LiAgPb2Te2F2 (#115); PBEsol; volume 22 Å³/atom
PtRh5Al6 (#65); HSE06; density of states within about 0.4 eV of the Fermi level 0.224 states/eV per atom
Hf6PtTe2 (#189); PBEsol; bulk modulus 140 GPa
pyrite-type PdN2, neutral lithium at an interstitial site (Li_i), 48-atom cell, Pd-rich growth conditions; HSE06 (remark: doubtful: it includes the strain energy of another functional's geometry); defect formation energy 0.2 eV
Y2ScAg(1 1 0) slab (#123), slab thickness = 9.9 Å; EV93; work function 2.6 eV
ullmannite-type IrSbSe, iron replacing iridium (FeIr), substitution level 1/8; PBEsol; net spin moment of the cell 1 μB; largest spin moment on one atom 1.071 μB
CoIrIn4 (#97); mBEEF; density of states within about 0.4 eV of the Fermi level 0.500 states/eV per atom
Ca2Nb3O8 (#12), neutral vacant niobium site (VNb) (site 2 of 2), supercell size: 26 atoms, reference: pure elements; HSE06 (remark: doubtful: it includes the strain energy of another functional's geometry); defect formation energy 0.0 eV
InGa3P2As2 (#115), nitrogen replacing phosphorus (NP), substitution level 1/8; r²SCAN; lattice constant a 3.961 Å; lattice constant c 11.23 Å; mean distance from the doped site to its 4 nearest neighbours 2.074 Å; change in volume per atom -3.222 %
RbCuCl3 (#15), neutral lithium at an interstitial site (Li_i), supercell size: 40 atoms, reference: pure elements; PBEsol (remark: doubtful: the cell, or its vacuum, may be too small for this result); defect formation energy -2.8 eV
L12 TiPd3; r²SCAN; lattice constant a 3.898 Å; density 10.29 g/cm³; mean distance to the nearest neighbour 2.756 Å; mean distance from Pd to its 12 nearest neighbours 2.756 Å; vs expt.: a = 3.82 Å (diffraction)
IrPt (I41/amd), (001) surface, 15.5 Å film; optPBE-vdW; density of states within about 0.2 eV of the Fermi level 1.275 states/eV per atom
V11Fe(0 0 1) slab (#71), slab thickness = 12.4 Å; HISS; work function 5.0 eV
Fe13Ge3 (#221), gold replacing iron (AuFe) (site 2 of 4), substitution level 1/26; r²SCAN; lattice constant a 5.804 Å; mean distance from the doped site to its 8 nearest neighbours 2.580 Å; change in volume per atom 1.817 %
CoPTe(1 0 0) slab (#31), slab thickness = 7.2 Å; HSE06 (remark: doubtful: it includes the strain energy of another functional's geometry); surface energy 1.2 J/m2
WCrO4 (Cmmm), (010) surface, 6.7 Å film; HSE06 (remark: not the ground state); net moment 0.7 μB/atom